PbHCl [P63/mmc], (11-20) surface, 5.9 Å film
functional: DFT (r2SCAN)
remark: doubtful: it includes the strain energy of another functional's geometry
surface energy: 0.18 J/m2

rutile TiO2 [P42/mnm]
functional: DFT-PBEsol
lattice constant a: 4.594 Å
lattice constant c: 2.941 Å
density: 4.274 g/cm³
mean distance to the nearest neighbour: 1.943 Å
shortest distance between two atoms: 1.943 Å
lab value: a = 4.593 Å (rutile), density = 4.2 g/cm³ (rutile)

hafnium nitride iodide (HfNI), neutral missing Hf atom in a sheet, under -2% of biaxial strain in its plane, 24-atom cell
functional: revPBE
remark: doubtful: the moment doesn't fit the electron count, so bands are partly filled on this k-mesh
net spin moment of the cell: 1.639 μB
largest spin moment on one atom: 0.405 μB

orthorhombic AlGaB₂N₂As₂ [No. 25]
functional: PBE+D3(BJ)
density: 4.006 g/cm³
mean distance to the nearest neighbour: 1.882 Å
mean distance from Al to its 3 nearest neighbours: 1.864 Å
mean distance from Ga to its 3 nearest neighbours: 1.916 Å